{"formula": "LFP", "sg": "Pnma", "lab value": "saturation moment per atom 0.6286 μB (orthorhombic olivine, single crystal, in a saturating field, 5 K, pulsed-field magnetization)", "xc": "HSE", "magnetization M [μB/atom]": 0.00}
{"formula": "Gd2CrO6(42-1)", "sg": "C2/c", "case": "on: anion", "xc": "r²SCAN", "energy of adsorption E_ad of H bound to an anion [eV]": -2.64}
{"formula": "Sr7PbCu16O24", "sg": "Pmmm", "xc": "r2SCAN+U", "lowest optical phonon frequency at Γ [cm^-1]": 27}
{"formula": "lutetium sulfide", "sg": "Fddd", "xc": "r2SCAN+rVV10", "magnetization M [μB/atom]": 0.00}
{"formula": "BaZrPb", "sg": "I4/mmm", "case": "no spin", "xc": "r2SCAN+rVV10", "formation energy from the elements [eV per atom]": -0.40}
{"formula": "YSc3Rh4Te4", "sg": "P-43m", "xc": "r2SCAN+rVV10", "volume per atom [A^3/atom]": 21.0}
{"formula": "Sc3Ti3N5", "sg": "P21/c", "xc": "r²SCAN", "magnetization M [μB/atom]": 0.00}
{"formula": "CsLaTe4", "sg": "P4/nbm", "xc": "r2SCANh", "volume per atom [A^3/atom]": 40.1}
{"formula": "N-wollastonite (YSiO2N)", "sg": "C2/c", "xc": "r²SCAN", "computed E_gap [eV]": 4.73}
{"formula": "Heusler Ru2MnSi", "xc": "r²SCAN", "shear modulus μ [GPa]": 144, "Young's modulus of elasticity [GPa]": 364}
{"formula": "Li2BaCaAl2N4", "sg": "P21/c", "xc": "r²SCAN", "magnetization M [μB/atom]": 0.00}
{"formula": "BaSr2GeO4(O2)", "sg": "Cmc21", "xc": "r2SCAN+rVV10", "computed E_gap [eV]": 3.33}
{"formula": "Co4Ni5Ge", "sg": "Cmmm", "xc": "r²SCAN", "mass density [g/cc]": 9.22, "formation energy with respect to competing phases [meV atom⁻¹]": 38, "crystal binding energy relative to isolated atoms [eV per atom]": 4.65, "density of states at the Fermi energy [per eV per atom]": 0.76}
{"formula": "Co9S4", "sg": "I4/m", "xc": "r2SCAN, with faces that a learned potential relaxed and DFT didn't", "nanoparticle formation energy ΔE_f at a size of 5 nm, using slab models relaxed only with a machine-learned interatomic potential [eV per atom]": -0.045}
{"formula": "SnO(SO4)", "sg": "P4122", "case": "(201) facet", "xc": "r²SCAN", "remark": "perhaps lowered by a distortion", "surface energy γ [J m-2]": 0.79}
{"formula": "WTeS", "sg": "Cm", "xc": "the study of doping limits (r2SCAN+rVV10, against HSE06's band edges)", "E_CBM − E_pin for n-type doping [eV]": -0.75}